Computed values

La₃Ti₂N₃O₄ [I4̄m2], under biaxial strain of -4.5% in the (001) plane, other dimensions fixed; PBE0; theoretical min. direct gap 3.133 eV
rocksalt SnSe [Fm3̄m], under uniaxial strain of -0.75% in the [001] direction; PBEsol; average volume per atom 26.0 Å³/atom [experimental value: unstrained SnSe (Fm-3m): volume 27.27 Å³/atom (diffraction)]
YMnGa [P4/nmm]; r2SCAN; magnetic moment 0.98 μB/atom
InMnO₃ [P6₃/mmc], collinear AFM, moments changing sign from one (0001) plane to the next; LDA+U; mean density of states in a window of roughly ±0.2 eV centred on EF 0.074 states/eV per atom; largest local magnetic moment (spin contribution) 3.815 μ_B [experimental value: InMnO3 (P63cm): ordered moment 3.25 μB (for Mn, at 1.5 K, by neutron diffraction, on a powder)]
SiGe [R-3m], +0.5% uniaxial strain along [0001]; revPBE; harmonic mean of the directional hole effective masses 0.155 m₀
Sc₃In₂N₅ [R3̄m], under biaxial strain of +3% in the (0001) plane, other dimensions fixed; PET-MAD-S 1.6 (machine-learned potential); strain energy Es 30.11 meV per atom; average in-plane stress (σxx + σyy)/2 (tensile > 0) 12.82 GPa
L12 Fe₃Ni, ε_biax = -1.2% in the (111) plane; PBEsol (remark: doubtful); average Fermi velocity 2.424 10⁵ m/s; strain energy Es 4.410 meV per atom
InGaAlAs3 [P3m1]; PET-OMat-S (machine-learned potential); B0 57 GPa
CsKHCl [P4mm], uniaxial strain ∥ [001]: +2.4%, transverse dimensions constant; PBEsol; average nearest-neighbor distance ⟨dNN⟩ 2.888 Å; min. H–1NN distance 2.656 Å; maximum first-shell H–neighbour separation r_max 2.656 Å
MgSnN₂ [R3m], at 7.5 GPa; PET-OMAD-S (machine-learned potential); lowest optical phonon frequency at Γ (imaginary shown as negative) 117.3 1/cm
rocksalt NaBr [Fm3̄m]; PBEsol; average volume per atom 25.9 Å³/atom [experimental value: volume 26.65 Å³/atom (305 K, diffraction)]
Gd₂RuMnO₆ [Fm3̄m]; LDA; density 8.710 g cm⁻³; average nearest-neighbor distance ⟨dNN⟩ 2.015 Å; a-axis lattice constant 7.559 Å; mean distance between the gadolinium site and the 12 closest atoms 2.673 Å
NaInSe₂ [R3̄m], under uniaxial strain of +2.4% in the [11̄00] direction; PET-OMat-S+D3(BJ) (machine-learned potential); strain energy Es 2.872 meV per atom; longitudinal stress in uniaxial tension (+) or compression (−) 1.617 GPa
BaPbTi₂O₆ [P4mm]; PBE (remark: without LO-TO splitting); top zone-centre optical mode 794 1/cm
In₂PAs [Pm]; r2SCAN (remark: without LO-TO splitting); top zone-centre optical mode 323 1/cm
Rb₄CuMnF₈ [I4/mcm]; PBE+U; average volume per atom 18.4 Å³/atom
K₂TaNbO₆ [Fm3̄m]; PBE; E_f -2.61 eV atom⁻¹
WGeSi [I4mm]; PBEsol; a-axis lattice constant 3.255 Å; unit-cell edge length c 8.009 Å; density 11.14 g cm⁻³; average nearest-neighbor distance ⟨dNN⟩ 2.629 Å
Sb₃As [R3̄m], under biaxial strain of +3% in the (0001) plane, other dimensions fixed; LDA; lowest optical phonon frequency at Γ (imaginary shown as negative) 49.43 1/cm
CaCdPd₅Zn₅ [P3m1]; MACE-MPA-0 (machine-learned potential) (remark: without LO-TO splitting); top zone-centre optical mode 249 1/cm
W₂Ta₃ [Fmmm], lattice fixed to that of W₂Mo₃; r2SCAN; lowest optical phonon frequency at Γ (imaginary shown as negative) 76.53 1/cm
ScGe₂SbSe₅ [P3m1]; PBEsol (remark: doubtful); electron effective mass m* 0.55 m₀
Ga2Al2SbPAs2 [Aem2], -1.5% biaxial strain in the (010) plane; PBEsol; harmonic mean of the directional hole effective masses 0.166 m₀; strain energy Es 5.019 meV per atom; average in-plane stress (σxx + σyy)/2 (tensile > 0) -2.233 GPa
CuPt-type InAlP₂, uniaxial strain ∥ [112̄0]: +2.25%, transverse dimensions constant; PBE; theoretical VBM–CBM gap 1.25 eV [experimental value: In0.5Al0.5P (zincblende random alloy, F-43m): smallest direct gap 2.6 eV (film, low-temperature optical absorption)]
Li₂AgCd [F4̄3m]; PBEsol+D3(BJ); B0 59 GPa
TiSiO₄ [Pnc2]; PBE0; theoretical VBM–CBM gap 4.63 eV
Ir₅Sn₇ [I4mm], ε_biax = -3% in the (001) plane; WC; theoretical VBM–CBM gap 0.00 eV
K₃Mo₂OBr₁₀ [I4/mmm]; MACE-MPA-0 (machine-learned potential); lowest optical phonon frequency at Γ (imaginary shown as negative) -324.7 1/cm
BaHgTe₂ [R3̄m]; PBEsol (remark: doubtful: the gap is so narrow that the bands may be inverted); electron effective mass m* 0.05 m₀
TaCuAl₁₀ [R3̄], under uniaxial strain of +2% in the [0001] direction; PBEsol; mean density of states in a window of roughly ±0.4 eV centred on EF 0.445 states/eV per atom; strain energy Es 2.328 meV per atom; longitudinal stress in uniaxial tension (+) or compression (−) 2.256 GPa
LiRuGa₂ [Fm3̄m]; PW91; mean density of states in a window of roughly ±0.2 eV centred on EF 0.428 states/eV per atom; average Fermi velocity 7.021 10⁵ m/s
Li₂Cd₂NSb [R3m]; SCAN; mean density of states in a window of roughly ±0.2 eV centred on EF 0.174 states/eV per atom